tetragonal CuCo2 (I4/mmm, no. 139) by PBEsol → unit-cell parameter a 3.928 angstrom, mass density 7.820 g/cm3, average distance from each atom to its closest neighbor 2.327 angstrom
rock salt magnesium sulphide by PBE → unit-cell parameter a 5.230 angstrom, mass density 2.617 g/cm3, average distance from each atom to its closest neighbor 2.615 angstrom, minimum first-shell coordination distance d_min of Mg 2.615 angstrom, maximum first-shell bond length around magnesium 2.615 angstrom [expt.: a = 5.2 Å (298 K, X-ray powder diffraction), density 2.68 g/cm³ (cubic, 298 K)]
cubic BiCaLi (F-43m, no. 216) by r2SCAN → calculated direct band gap 1.953 eV
tetragonal SnTi2Ba3O9 (P4/mmm, no. 123), biaxially strained by +2.4% in the (100) plane by rigid-ion Morse (force field) → strain energy 10.91 meV atom⁻¹, direction-averaged in-plane stress σ_ip (positive for tension) 5.289 GPa